Calculated properties

When orthorhombic lanthanum orthotantalate (+2% strain applied along the [010] axis) is calculated with MN15-L, the theoretical band gap is 4.23 eV.
When Nb2WC3 [Amm2] is calculated with HSE06, the theoretical band gap is 0.00 eV.
When Sn4RhIr [P4/mmm] is calculated with SCAN, the theoretical band gap is 0.00 eV.
We ran TM on AlAgZr2 [Pmm2] (lattice fixed to that of Zr2AgIn) and found that its theoretical band gap is 0.00 eV.
When 3R-molybdenum(IV) telluride ((0001) plane strained biaxially by -1.5%) is calculated with HSE06, the theoretical band gap is 1.33 eV. When unstrained MoTe2 (2H, P63/mmc) is measured, the band gap is 0.88 eV (300 K, infrared measurement at ambient conditions).
When NbRb3O4 [Imm2] is calculated with SCAN+rVV10, the theoretical band gap is 3.53 eV.
We ran DD-r2SCANH on Sc2AgAsSe2 [I-4m2] (+2% strain applied along the [100] axis) and found that its theoretical band gap is 2.12 eV.
We ran LDA on SnIn4O8 [C2/m] and found that its theoretical band gap is 1.06 eV.
When SrNaTeI [R3m] (lattice fixed to that of NaCaTeI) is calculated with LDA, the theoretical band gap is 2.33 eV.
We ran HSE06 on Ir2NbAlCa [I-4m2] and found that its theoretical band gap is 0.00 eV.
When 1T-HfS2 [P-3m1] (+3% uniaxial strain along [1-100], other dimensions held) is calculated with LDA (VWN), the theoretical band gap is 0.91 eV. In experiments on unstrained HfS2 (P-3m1), the band gap is 1.9 eV.
We ran HSE06 on Al2NP [P3m1] ((0001) plane strained biaxially by -1%) and found that its theoretical band gap is 0.53 eV.
When Sn3S2SeTe3 [R3] is calculated with HSE06, the theoretical band gap is 0.00 eV.
We ran HSE06 on Mg2Ca4Sb3As [Cm] (lattice fixed to that of Sr4Mg2Sb3As) and found that its theoretical band gap is 1.53 eV.
We ran GW (G₀W₀@r2SCAN) on Sr2Sb2O2S3 [C2/m] ((001) in-plane biaxial strain of +2.4%, no out-of-plane cell relaxation) and found that its theoretical band gap is 1.93 eV. In the lab, unstrained Sr2Sb2O2S3 (P21/c) shows a band gap of 2.44 eV (powder, diffuse reflectance).
When VLiNaKTe4 [I-4] is calculated with HSEsol, the theoretical band gap is 1.20 eV.
We ran LDA on Ti3SeS5 [P31m] and found that its theoretical band gap is 0.00 eV.
When Sc4Sr3O9 [R-3m] is calculated with HSE06, the theoretical band gap is 4.14 eV.
When Sr5BaSi2O10 [Fmm2] ((001) in-plane biaxial strain of -3.6%, no out-of-plane cell relaxation) is calculated with evGW@r2SCAN, the theoretical band gap is 6.32 eV.
We ran r2SCAN+D3(BJ) on ordered Al0.5Ga0.5N [Cmmm] and found that its theoretical band gap is 3.45 eV.
When Pb2CdAs2 [R-3m] is calculated with LDA, the theoretical band gap is 0.00 eV.
When MgBe2Se3 [Cc] (on the lattice of MgBe2S3) is calculated with HSE06, the theoretical band gap is 3.21 eV.
When FeMn2Si [F-43m] (lattice fixed to that of Mn2FeGe) is calculated with PBEsol (remark: doubtful), the theoretical band gap is 0.00 eV.
We ran GW (G₀W₀@PBE) on GaZnScO4 [Imma] and found that its theoretical band gap is 4.36 eV.